Volume: calculated and measured

ε-TaN (P6/mmm)
- expt.: 11.28 Å³/atom (diffraction)
- expt.: 11.31 Å³/atom (diffraction)
- calculated, r²SCAN: 11.51 Å³/atom
- calculated, PBE: 11.68 Å³/atom

rock-salt TiN (Fm-3m)
- expt.: 9.51 Å³/atom (diffraction)
- calculated, HSE06: 9.306 Å³/atom
- calculated, LDA: 9.099 Å³/atom
- calculated, PBEsol: 9.302 Å³/atom

(CH7N4)(N2SO2F5) (P-1)
- expt.: 10.11 Å³/atom (293 K, diffraction)
- calculated, rVV10: 9.656 Å³/atom
- calculated, r2SCAN+D3(BJ): 9.465 Å³/atom
- calculated, r2SCAN+rVV10: 9.26 Å³/atom

tetragonal YOCl (P4/nmm)
- expt.: 16.75 Å³/atom (diffraction)
- calculated, LDA: 15.81 Å³/atom
- calculated, r²SCAN: 16.92 Å³/atom
- calculated, PBEsol: 16.35 Å³/atom

C5H5AgClN3O3 (P21212)
- expt.: 12.00 Å³/atom (298 K, diffraction)
- calculated, r2SCAN+rVV10: 11.38 Å³/atom

C10H18MnN4O10 (C2/m)
- expt.: 9.31 Å³/atom (100 K, diffraction)
- calculated, r2SCAN+U+rVV10: 8.75 Å³/atom

CsBeAsO4 (Pna21)
- expt.: 15.20 Å³/atom (293 K, diffraction)
- calculated, r²SCAN: 15.36 Å³/atom
- calculated, r2SCAN0: 15.13 Å³/atom

SmCuS2 (P21/c)
- expt.: 19.29 Å³/atom (diffraction)
- expt.: 19.28 Å³/atom (diffraction)
- calculated, PBE: 19.56 Å³/atom
- calculated, r²SCAN: 19.33 Å³/atom
- calculated, r2SCAN+rVV10: 19.06 Å³/atom

Na2S2O7 (P-1)
- expt.: 12.47 Å³/atom (diffraction)
- calculated, r²SCAN: 12.68 Å³/atom

Pr2Be2GeO7 (P-421m)
- expt.: 11.87 Å³/atom (diffraction)
- calculated, r²SCAN: 11.94 Å³/atom

Cs2TaCl6 (Fm-3m)
- expt.: 30.10 Å³/atom (200 K, diffraction)
- calculated, PBE: 33.27 Å³/atom
- calculated, r²SCAN: 30.97 Å³/atom
- calculated, PBEsol: 29.61 Å³/atom

C52H32N6 (P-1)
- expt.: 10.63 Å³/atom (295 K, diffraction)
- calculated, rVV10: 10.11 Å³/atom
- calculated, SevenNet-0+D3(BJ) (machine-learned potential): 10.09 Å³/atom
- calculated, HSE06+D3: 10.32 Å³/atom